Q: What does r2SCAN+rVV10 give for ordered Mg$_{0.25}$Hg$_{0.5}$Cd$_{0.25}$S in I$\bar{4}$2m, no. 121?
A: The calculated least direct gap is 1.12 eV.

Q: What does r2SCAN give for IrTmO$_4$ in P2$_1$/c, no. 14 (remark: 4f levels left out)?
A: The calculated least direct gap is 0.21 eV.

Q: What does HSE06 give for Bi$_2$TeO$_6$ in C2/c, no. 15?
A: The calculated least direct gap is 3.08 eV, the calculated band gap with spin-orbit coupling is 2.87 eV, the density is 7.35 g/cm³ and the energy above competing phases is 128 meV/atom.

Q: What does HSE06 give for TiLaO$_2$N in I2$_1$2$_1$2$_1$, no. 24?
A: The calculated least direct gap is 2.32 eV and the calculated band gap with spin-orbit coupling is 2.28 eV.

Q: What does HSE06 give for ordered Ga$_{0.75}$Al$_{0.25}$P in P$\bar{4}$3m, no. 215?
A: The calculated least direct gap is 2.31 eV and the calculated band gap with spin-orbit coupling is 2.26 eV.

Task: estimate the HSE06 result for AgCa$_2$SbO$_6$ in P2$_1$/c, no. 14.
Answer: calculated least direct gap 2.75 eV

Task: estimate the HSE06 result for WY$_6$O$_{12}$ in R$\bar{3}$, no. 148.
Answer: calculated least direct gap 4.77 eV, density 5.92 g/cm³ and energy above competing phases -14 meV/atom
When WY6O12 (Fm-3m) is measured, the density is 6000 kg/m³.

Task: estimate the HSE06 result for Sr$_2$H$_3$I in P$\bar{3}$m1, no. 164.
Answer: calculated least direct gap 3.59 eV and calculated band gap with spin-orbit coupling 3.00 eV

Task: estimate the r2SCANh result for CdMg$_2$S$_3$ in Fdd2, no. 43.
Answer: calculated least direct gap 3.68 eV, calculated band gap with spin-orbit coupling 3.66 eV, density 3.03 g/cm³ and energy above competing phases 22 meV/atom

Task: estimate the HSE06 result for KSbP2Se6 in P21.
Answer: calculated least direct gap 2.62 eV and calculated band gap with spin-orbit coupling 2.48 eV

Q: What does HSE06 give for monoclinic Cu$_2$GeS$_3$ in Cc, no. 9?
A: The calculated least direct gap is 1.35 eV, the density is 4.39 g/cm³ and the energy above competing phases is -27 meV/atom.
Experimentally, it has a band gap of 1.59 eV (exciton photoluminescence) and a density of 4.36 g/cm³.

Task: estimate the HSE06 result for Ga3AlN4 in Pm.
Answer: calculated least direct gap 3.76 eV and calculated band gap with spin-orbit coupling 3.76 eV
As measured, Al0.25Ga0.75N (alloy) has an optical gap of 4.2 eV (film, nanostructure, 10 K, approximate absorption edge, waveguide layer in GaN quantum dot heterostructure, photoluminescence excitation). As measured, Ga3AlN4 (alloy, P63mc) has a band gap of 3.95 eV (film, 106 nm, 300 K, spectroscopic ellipsometry).

Task: estimate the HSE06 result for Cs2HfO3 in Cmcm.
Answer: calculated least direct gap 5.54 eV and calculated band gap with spin-orbit coupling 5.51 eV

Q: What does HSE06 give for Ga$_4$Bi$_2$O$_9$ in P2$_1$2$_1$2, no. 18?
A: The calculated least direct gap is 4.23 eV.
Experiment gives Ga4Bi2O9 (Pbam) a band gap of 2.75 eV (powder).

Task: estimate the HSE06 result for Y$_2$O$_3$ in R$\bar{3}$, no. 148.
Answer: calculated least direct gap 5.72 eV
As measured, Y2O3 (cubic bixbyite, Ia-3) has an optical gap of 5.71 eV (powder, diffuse reflectance).

Q: What does HSE06 give for InSc$_3$S$_6$ in C2/c, no. 15?
A: The calculated least direct gap is 2.29 eV and the calculated band gap with spin-orbit coupling is 2.25 eV.

Task: estimate the HSE06 result for RbAs in P2$_1$2$_1$2$_1$, no. 19.
Answer: calculated least direct gap 1.29 eV

Q: What does HSE06 give for CdInPSe in Pmn21?
A: The calculated least direct gap is 1.34 eV and the calculated band gap with spin-orbit coupling is 1.29 eV.

Q: What does HSE06 give for CIPS (InCuP$_2$S$_6$)?
A: The calculated least direct gap is 2.65 eV and the calculated band gap with spin-orbit coupling is 2.61 eV.

Q: What does HSE06 give for Zr$_3$GeO$_8$ in I$\bar{4}$2m, no. 121?
A: The calculated least direct gap is 5.92 eV and the calculated band gap with spin-orbit coupling is 5.72 eV.

Q: What does HSE06 give for ZrAg$_2$F$_7$ in C2/c, no. 15?
A: The calculated least direct gap is 0.92 eV.

Task: estimate the HSE06 result for scheelite-type MoCaO$_4$.
Answer: calculated least direct gap 4.85 eV and calculated band gap with spin-orbit coupling 4.85 eV
Experimentally, MoCaO4 (I41/a) has a band gap of 3.87 eV (powder, optical band gap).

Task: estimate the HSE06 result for MgScAlO4 in P2/m.
Answer: calculated least direct gap 5.97 eV

Task: estimate the HSE06 result for CoAc$_3$O$_6$ in Cmc2$_1$, no. 36.
Answer: calculated least direct gap 3.26 eV